Simulation summary

According to DD-r2SCANH, MgAl2Se4 [I-42m] (-1.5% biaxial strain in the (001) plane) has a calculated band-gap energy of 3.84 eV.
According to BEEF-vdW, BaPdZn2Sn [Imm2] (at 2 GPa) has a near-Fermi-level density of states (DOS, window half-width ≈ 0.2 eV) of 0.410 states/eV per atom.
According to HSE06, trigonal Ba$_{3}$HfTi$_{2}$O$_{9}$ [P-3m1, #164] has a crystal density of 6.964 g/cm^3, a mean NN distance of 2.156 Å, an a-axis lattice constant of 5.712 Å, a cell length c of 7.005 Å and a ⟨d⟩ from the Hf site to its 6 NNs of 2.087 Å.
According to MS2, NiAs-type VP [P6$_{3}$/mmc, #194] (initialized in the NiAs-type phase) has a volume of 13.3 Å³ per atom. In the lab, it shows a volume of 13.62 Å³/atom (diffraction).
At the r²SCAN level, rhombohedral Ga$_{2}$Al$_{5}$As$_{7}$ [R3m, #160] shows a calculated band-gap energy of 1.64 eV.
According to r²SCAN, Si5C [P3m1] (+1.6% biaxial strain in the (0001) plane, other dimensions held) has a near-Fermi-level density of states (DOS, window half-width ≈ 0.2 eV) of 0.042 states/eV per atom, an energy relative to the unstrained structure of 6.318 meV atom⁻¹ and a mean biaxial stress (tension positive) of 3.726 GPa.
At the r²SCAN level, orthorhombic BaScCuS$_{3}$ [Cmcm, #63] shows a calculated smallest direct gap of 1.232 eV. As measured, it has a band gap of 2.06 eV (powder, diffuse reflection spectroscopy).
At the SevenNet-l3i5 (machine-learned potential) level, SrHfPd2 [P4/mmm] shows an elastic stiffness c44 of 12.46 GPa, a Poisson's ratio (Hill) of 0.387, a polycrystalline P-wave velocity of 3.369 km s⁻¹, a transverse wave speed c$_{T}$ in a polycrystalline solid of 1.446 km s⁻¹ and a Debye temperature from elastic constants of 173.9 K.
At the PET-OMat-S (machine-learned potential) level, VZn2Al [C2/m] shows a volume of 14.1 Å³ per atom.
At the PBEsol+D3(BJ) level, trigonal B$_{4}$P$_{3}$Sb [P3m1, #156] shows a volume of 12.7 Å³ per atom.
At the ωB97X level, rhombohedral Lu$_{2}$TeH$_{4}$ [R-3m, #166] shows a calculated smallest direct gap of 6.680 eV.
At the GGA-PBEsol level, ZrTi2N3 [P-6m2] shows a lowest optical phonon frequency at Γ (imaginary shown as negative) of 85.72 1/cm.
At the r2SCAN+rVV10 level, rhombohedral Pb$_{2}$LaTaO$_{6}$ [R-3, #148] (remark: doubtful) shows a hole conductivity effective mass (directional harmonic mean) of 0.827 m₀.
According to SevenNet-l3i5 (machine-learned potential), rhombohedral Y$_{2}$OSeF$_{2}$ [R-3m, #166] has a compression modulus of 104 GPa.
According to r²SCAN, rhombohedral InAlS$_{3}$ [R3c, #161] (-3% [0001] uniaxial strain) has a volume of 19.2 Å³ per atom.
At the HSE06 level, tetragonal ZrScRu$_{2}$Co$_{4}$C$_{2}$ [I4/mmm, #139] shows a calculated band-gap energy of 0.00 eV.
According to PET-MAD-S 1.6 (machine-learned potential), Zr6PdIn [Pm-3] (remark: without LO-TO splitting) has a highest phonon wavenumber at q = 0 (without LO–TO splitting) of 205 1/cm.
At the TASK level, A-type Gd$_{2}$O$_{3}$ (shear strain of +2.25% between the [1-100] and [0001] directions) shows a largest on-site spin moment of 6.745 μ_B.
At the PBEsol+SOC level, tetragonal BaMn$_{2}$Sb$_{2}$ [I4/mmm, #139] (remark: not the ground state) shows a net magnetization of 1.41 μB per atom.
At the r²SCAN level, trigonal Li$_{2}$SrTe$_{2}$ [P-3m1, #164] shows a crystal density of 4.099 g/cm^3, a mean NN distance of 2.909 Å, an a-axis lattice constant of 4.658 Å, a cell length c of 7.690 Å and a ⟨d⟩ from the Te site to its 4 NNs of 2.835 Å.
According to GGA-PBEsol, orthorhombic ordered Si$_{0.5}$Ge$_{0.5}$ [Imm2, #44] has a lowest optical phonon frequency at Γ (imaginary shown as negative) of 98.34 1/cm, an orientation-averaged phonon thermal conductivity at 300 K of 48.93 W m⁻¹ K⁻¹ and an isotropic average of the lattice thermal conductivity tensor at 300 K in the absence of isotopic disorder of 55.41 W m⁻¹ K⁻¹.
According to HSE06, cubic Sc$_{6}$TaVO$_{2}$ [Fm-3m, #225] has a volume of 17.5 Å³ per atom.
According to GGA-PBEsol, tetragonal RhIr$_{2}$Mg$_{3}$ [P4/mmm, #123] (fixed RhNi$_{2}$Mg$_{3}$ cell) has a lowest optical phonon frequency at Γ (imaginary shown as negative) of 100.6 1/cm.
According to LAK, cubic SiF$_{4}$ [I-43m, #217] (at 4 GPa) has a calculated smallest direct gap of 9.574 eV.